Task: estimate the rSCAN result for Si2CGe (R3m).
Answer: calculated band gap E_g 0.00 eV

Task: estimate the MACE-MPA-0 (machine-learned potential) result for La3Y3TaNbS14 (P1, triclinic).
Answer: K_0 54 GPa

Q: What does rVV10 give for h-BN (P63/mmc, hexagonal) (under biaxial strain of +1.2% in the (0001) plane)?
A: The (0001) out-of-plane strain is 0.176 %.

Task: estimate the PET-OMat-S (machine-learned potential) result for Sn3Ge2C (P3m1, trigonal) (remark: without LO-TO splitting).
Answer: ω_max(Γ) 639 cm-1

Q: What does HSE06@PBE give for K2HfF6 (Fm-3m, cubic)?
A: The calculated band gap E_g is 9.44 eV.

Q: What does LAK give for Co8Ge5Si3 (R3, rhombohedral) (pressure: 6 GPa)?
A: The cell volume per atom is 11.4 Å3/atom.

Task: estimate the B3LYP result for Ga2AlN3 (P3m1).
Answer: calculated band gap E_g 3.98 eV
Experimentally, Ga2AlN3 (alloy, P63mc) has a band gap of 4.09 eV (film, photoluminescence peak).

Q: What does GFN1-xTB (tight binding) give for rutile TiO2 (P42/mnm, tetragonal) (strained +1.8% in shear between [110] and [001])?
A: The lowest zone-center optical phonon frequency (negative if imaginary) is -177.7 cm-1.

Task: estimate the PBE result for CsTaSe3 (P63mc, hexagonal).
Answer: calculated band gap E_g 0.16 eV

Q: What does r²SCAN give for anti-CdCl2-type Cs2O (R-3m, rhombohedral) (under biaxial strain of -0.75% in the (0001) plane)?
A: The CBM effective mass is 0.38 m_e.

Q: What does PET-MAD-S 1.6 (machine-learned potential) give for GeSc2Te4 (R3m, rhombohedral) (remark: doubtful: it includes the strain energy of another functional's geometry)?
A: The ΔE_f is -1.00 eV per atom.

Q: What does HSE06@PBE give for Ga5AlN6 (Cm, monoclinic) (under biaxial strain of -3.6% in the (001) plane)?
A: The calculated band gap E_g is 3.77 eV.

Task: estimate the PBE result for HfZr2N3 (P2/m, monoclinic) (under biaxial strain of +0.75% in the (001) plane).
Answer: cell volume per atom 12.1 Å3/atom

Task: estimate the GW (G0W0@LDA) result for HfSnS4 (P3m1, trigonal) (under biaxial strain of -1% in the (0001) plane).
Answer: calculated band gap E_g 2.06 eV

Task: estimate the r²SCAN result for Sr2ZrHfO6 (I4/m, tetragonal).
Answer: calculated minimum vertical band gap 4.543 eV

Q: What does RPBE give for Pb2ZrSnO6 (P4/mmm, tetragonal)?
A: The cell volume per atom is 14.9 Å3/atom.